Task: estimate the PET-OMAD-S (machine-learned potential) result for HfZrTi2Si4 in Pm.
Answer: wavenumber of the lowest-lying optical phonon at the Brillouin zone centre (negative if imaginary) 136.8 cm-1

Task: estimate the r2SCAN result for intermetallic CoRu in R-3m (remark: doubtful: it includes the strain energy of another functional's geometry).
Answer: formation enthalpy 0.3 eV atom⁻¹

Task: estimate the PBE result for intermetallic CoPtNi2 in P2/m.
Answer: volume per atom 12 Å³ per atom

Q: What does PET-MAD-S 1.6 (machine-learned potential) give for NbMoS2Se2 in P3m1 (remark: doubtful: it includes the strain energy of another functional's geometry)?
A: The formation enthalpy is -1.0 eV atom⁻¹.

Q: What does PBE give for CaCu5-type SrPt5?
A: The volume per atom is 19 Å³ per atom.
As measured, it has a volume of 18.35 Å³/atom (diffraction).

Q: What does PBE give for intermetallic Hf3CoAu5 in R-3?
A: The volume per atom is 18 Å³ per atom.

Q: What does PBEsol give for the gold strontium phosphide Au4SrP2 in R-3m?
A: The volumetric mass density is 11.57 g/cc, the mean nearest-neighbour distance is 2.633 Å, the unit-cell edge length a is 4.395 Å, the unit-cell edge length c is 24.12 Å and the d_avg (Au site to first-shell neighbours) is 2.802 Å.

Task: estimate the PET-OMat-S (machine-learned potential) result for the hafnium titanium oxide HfTi3O8 in Cm (+2.4% shear deformation between [001] and [010]).
Answer: energy relative to the unstrained structure 1.165 meV/atom and tangential stress 1.199 GPa